{"formula": "Sc4N3", "sg": "Pm-3m", "xc": "optB88-vdW", "volume per atom [Å³ per atom]": 13.1}
{"formula": "ordered Cd0.5Hg0.5Se", "sg": "P3m1", "case": "3/3 superlattice", "xc": "PET-OMAD-S (machine-learned potential)", "volume per atom [Å³ per atom]": 28.5}
{"formula": "ordered Sn0.5Ge1.5C", "sg": "Cm", "case": "pressure: 2 GPa", "xc": "HSE06", "volume per atom [Å³ per atom]": 16.0}
{"formula": "Cu4HfSc", "sg": "P4/mmm", "xc": "AM05", "volume per atom [Å³ per atom]": 14.6}
{"formula": "Al2ZnSc3", "sg": "P4/mmm", "case": "+3% equibiaxial strain in (110)", "xc": "PBEsol", "volume per atom [Å³ per atom]": 19.4}
{"formula": "manganese", "sg": "R-3m", "case": "+2% equibiaxial strain in (0001)", "xc": "r2SCAN", "volume per atom [Å³ per atom]": 10.7, "expt.": "unstrained Mn (I-43m): volume = 12.20 Å³/atom (diffraction)"}
{"formula": "inverse perovskite PbSr3O", "xc": "r2SCAN", "volume per atom [Å³ per atom]": 27.6, "expt.": "volume = 27.32 Å³/atom (diffraction)"}
{"formula": "Li2Mg2SbBi", "sg": "P4mm", "xc": "PET-OMat-S (machine-learned potential)", "volume per atom [Å³ per atom]": 25.1}
{"formula": "AlCu2Ni2", "sg": "I4/mmm", "xc": "PET-OMat-S (machine-learned potential)", "volume per atom [Å³ per atom]": 11.6}
{"formula": "Hg3Mn3Se4Te2", "sg": "P3m1", "xc": "r2SCAN", "remark": "not the ground state", "volume per atom [Å³ per atom]": 29.6}
{"formula": "Be4SeO3", "sg": "P-43m", "xc": "PBEsol", "volume per atom [Å³ per atom]": 9.1}
{"formula": "NiAs-type aluminum arsenide", "case": "+1% [0001] uniaxial strain", "xc": "AM05", "volume per atom [Å³ per atom]": 18.0, "expt.": "unstrained AlAs (F-43m): volume = 22.67 Å³/atom (diffraction)"}
{"formula": "AlRuMn", "sg": "P4/nmm", "xc": "PBEsol", "volume per atom [Å³ per atom]": 12.3}
{"formula": "CaRbH2F", "sg": "P4/mmm", "xc": "r2SCAN", "volume per atom [Å³ per atom]": 18.0}
{"formula": "Al2ZnZr", "sg": "Cmmm", "xc": "r2SCAN", "volume per atom [Å³ per atom]": 16.7}
{"formula": "Bi2CdCa2", "sg": "Cmc21", "xc": "HSE12s", "volume per atom [Å³ per atom]": 31.8}